Comparing methods with experiment: volume

MgGeO3 (C2/c): calculated: optB88-vdW 12.29 Å³/atom; GGA-PBE 12.23 Å³/atom; MACE-MPA-0 (machine-learned potential) 12.24 Å³/atom | measured: 10.88 Å³/atom (293 K, diffraction)
C10H12O3N2 (P1): calculated: r²SCAN+rVV10 9.75 Å³/atom | measured: 10.47 Å³/atom (298 K, diffraction)
cryolite-type Na3CrF6: calculated: HSE 12.47 Å³/atom; r²SCAN 12.12 Å³/atom; GGA-PBE 12.92 Å³/atom; r²SCAN+U 12.14 Å³/atom; PBE+U 13.01 Å³/atom | measured: 12.39 Å³/atom (diffraction)
K3Nb3O6(BO3)2 (P-62m): calculated: MACE-MPA-0 (machine-learned potential) 13.74 Å³/atom; r²SCAN 13.15 Å³/atom; GGA-PBEsol 13.1 Å³/atom; r²SCAN+rVV10 13.06 Å³/atom | measured: 13.29 Å³/atom (diffraction)